{"compound": "MgO2Zn", "space_group": "P3m1, trigonal", "system": "-1.5% uniaxial strain along [0001]", "method": "TPSS", "theoretical band gap [eV]": 1.96, "experiment": "MgO2Zn (alloy, P63mc): band gap 4.5 eV (film)"}
{"compound": "Pb2HfTiS6", "space_group": "Pmm2", "method": "SevenNet-0 (machine-learned potential)", "remark": "doubtful: it relaxed to a cell whose proportions differ from the given one's by over 8%; without LO-TO splitting", "highest zone-center phonon [cm-1]": 435}